Simulation summary

Task: estimate the LDA result for NaAlI4 (space group I-4) (on the lattice of CuAlI4) (remark: without LO-TO splitting).
Answer: highest Γ-point phonon frequency 348 1/cm

Q: What does PBEsol give for Ba2AlTaO6 (space group Fm-3m)?
A: The calculated energy gap is 3.65 eV.

Q: What does r²SCAN give for C15 NbCr2 (+2.4% axial strain in the [110] direction) (remark: without LO-TO splitting)?
A: The highest Γ-point phonon frequency is 403 1/cm.

Q: What does r²SCAN give for Zr2WC2 (space group R3m) (in the Ti2WC2 lattice)?
A: The electronic density of states near the Fermi level (within about 0.2 eV) is 0.440 states/eV per atom, the Drude ħω_p (rms average over x, y and z) is 2.475 eV, the basal-plane Drude plasma energy ħω_p is 2.524 eV, the free-carrier plasma energy in the c direction is 2.375 eV, the directionally averaged resistivity–mean free path product is 20.68 10⁻¹⁶ Ω m² and the product of resistivity and electron mean free path in the ab plane is 20.12 10⁻¹⁶ Ω m².

Q: What does DSH give for brownmillerite Sr2In2O5 (+0.8% axial strain in the [100] direction)?
A: The calculated minimum direct band gap is 3.572 eV.

Task: estimate the r²SCAN result for ScBiS2 (space group C2/c) (-1.6% uniaxial strain along [010]) (remark: without LO-TO splitting).
Answer: highest Γ-point phonon frequency 359 1/cm

Task: estimate the PBEsol result for YAu (space group P63/mmc).
Answer: electronic density of states near the Fermi level (within about 0.2 eV) 0.627 states/eV per atom

Q: What does r2SCAN+rVV10 give for NaCl-type SrO?
A: The volume is 17.0 Å^3/atom.
When SrO (Fm-3m) is measured, the volume is 17.18 Å³/atom (diffraction).

Task: estimate the PBEsol result for AgP3O6 (space group P2/m).
Answer: electron effective mass 1.67 m₀

Task: estimate the GW (G0W0@HSE06) result for Sc2S2Te (space group Immm) (+1.5% biaxial strain in the (100) plane).
Answer: calculated minimum direct band gap 2.688 eV

Q: What does PBEsol give for Fe4HfSi3 (space group P4/mmm) (-1% biaxial strain in the (001) plane) (remark: doubtful: the average over energy may be far from the value at the Fermi level itself, and can even change the other way)?
A: The electronic density of states near the Fermi level (within about 0.2 eV) is 0.340 states/eV per atom.

Task: estimate the optB86b-vdW result for beta-CoGa.
Answer: electronic density of states near the Fermi level (within about 0.2 eV) 0.725 states/eV per atom, Fermi-surface average of vF 2.617 10⁵ m/s, Drude ħω_p (rms average over x, y and z) 4.190 eV and directionally averaged resistivity–mean free path product 13.93 10⁻¹⁶ Ω m²

Q: What does HSE06 give for Cd2ZnSe3 (space group Cc)?
A: The calculated minimum direct band gap is 1.706 eV.
Experimentally, Cd2ZnSe3 (alloy, P63mc) has a band gap of 1.99 eV (295 K, photoluminescence).

Q: What does SevenNet-0 (machine-learned potential) give for LuNbO4 (space group Cmcm)?
A: The K0 is 67 GPa.

Task: estimate the rev-vdW-DF2 result for Rb2AsPS4 (space group P1) (remark: doubtful).
Answer: electron effective mass 1.58 m₀

Q: What does PBEsol give for Al3AsSb2 (space group I-4m2)?
A: The K0 is 59 GPa.